Calculated properties

[r²SCAN+D3(BJ)] HfZrTa2Te8 in P2/m, No. 10, -1.2% uniaxial strain along [010]: a = 6.647 Å, unit-cell parameter b = 3.787 Å, cell parameter along the c axis = 13.61 Å, mass per unit volume = 8.010 g/cm^3, average nearest-neighbor distance = 2.832 Å, shortest bond length from Hf to its first coordination sphere = 2.850 Å
[DFT-PBE] MoS2, 2D form: a = 3.183 Å, average nearest-neighbor distance = 2.413 Å, thickness excluding van der Waals radii = 3.127 Å
[DFT-PBE] CoAl in R-3m, No. 166, -1% biaxial strain in the (0001) plane: a = 2.683 Å, cell parameter along the c axis = 24.61 Å, mass per unit volume = 5.581 g/cm^3, average nearest-neighbor distance = 2.469 Å, shortest bond length from Al to its first coordination sphere = 2.502 Å, distance from Al to its farthest first-shell neighbor = 2.850 Å; vs experiment: unstrained CoAl (cubic, Pm-3m): density 6.04 g/cm³ (theoretical density)
[DFT (LDA)] Sc3InAlN5 in R3m, No. 160, +2.4% biaxial strain in the (0001) plane: a = 3.195 Å, cell parameter along the c axis = 37.26 Å, mass per unit volume = 5.243 g/cm^3, average nearest-neighbor distance = 2.206 Å, shortest bond length from N to its first coordination sphere = 2.151 Å, distance from N to its farthest first-shell neighbor = 2.289 Å
[DFT-PBE] Ga4P3N in Cm, No. 8, +2.4% biaxial strain in the (010) plane: a = 14.16 Å, unit-cell parameter b = 3.688 Å, cell parameter along the c axis = 6.596 Å, mass per unit volume = 4.202 g/cm^3, average nearest-neighbor distance = 2.216 Å, shortest bond length from Ga to its first coordination sphere = 2.079 Å
[DFT-PBE] B2 ScRu: a = 3.211 Å, mass per unit volume = 7.327 g/cm^3, average nearest-neighbor distance = 2.780 Å; vs experiment: a = 3.203 Å (experimental lattice constant quoted from earlier work), density 7.4 g/cm³ (B2)
[DFT-PBEsol] BaSrZr2O6 in Amm2, No. 38, -1.2% uniaxial strain along [001]: a = 8.318 Å, unit-cell parameter b = 5.899 Å, cell parameter along the c axis = 5.823 Å, mass per unit volume = 5.850 g/cm^3, average nearest-neighbor distance = 2.205 Å, shortest bond length from Zr to its first coordination sphere = 2.053 Å
[DFT (LDA)] Hf2TiNb3N6 in P3m1, No. 156, -1.5% uniaxial strain along [11-20]: a = 3.087 Å, cell parameter along the c axis = 15.21 Å, mass per unit volume = 10.25 g/cm^3, average nearest-neighbor distance = 2.165 Å, shortest bond length from Nb to its first coordination sphere = 2.181 Å, distance from Nb to its farthest first-shell neighbor = 2.215 Å